First-principles data

AlF3 (#129); r2SCAN; incompressibility 118 GPa; vs experiment: AlF3 (R-3c): bulk modulus 53.06 GPa (powder, 295 K, diamond-anvil X-ray diffraction)